Calculated properties

Within PBEsol, MnPbY (space group P6₃/mmc) is found to have an atomic volume of 22 A^3/atom.

Within HSE06, barium hafnium sulfide (BaHfS₃) (space group R3̄c) is found to have an atomic volume of 25 A^3/atom.

TiAl3-type InPd₃ (space group I4/mmm) (-1% biaxial strain in the (110) plane) was studied in PBEsol, where its atomic volume equals 16 A^3/atom.

Within PET-OMAD-S (machine-learned potential), CMo₂ (space group P3̄m1) (-1.5% biaxial strain in the (10-10) plane) is found to have an atomic volume of 12 A^3/atom.

Within optB88-vdW+U, CdS₃SeZn₃ (space group P3m1) is found to have an atomic volume of 22 A^3/atom.

Within PET-MAD-S 1.6 (machine-learned potential), half-Heusler PdSnZr (-1% biaxial strain in the (111) plane) is found to have an atomic volume of 21 A^3/atom. When unstrained PdSnZr (F-43m) is measured, the volume is 21.05 Å³/atom (diffraction).

Within PET-MAD-S 1.6 (machine-learned potential), AgLuSSe (space group R3̄m) (-3% biaxial strain in the (11-20) plane) is found to have an atomic volume of 22 A^3/atom.

Within MEAM (force field), δ-Pd2Al3 (space group P-3m1) (at 4.5 GPa) is found to have an atomic volume of 14 A^3/atom.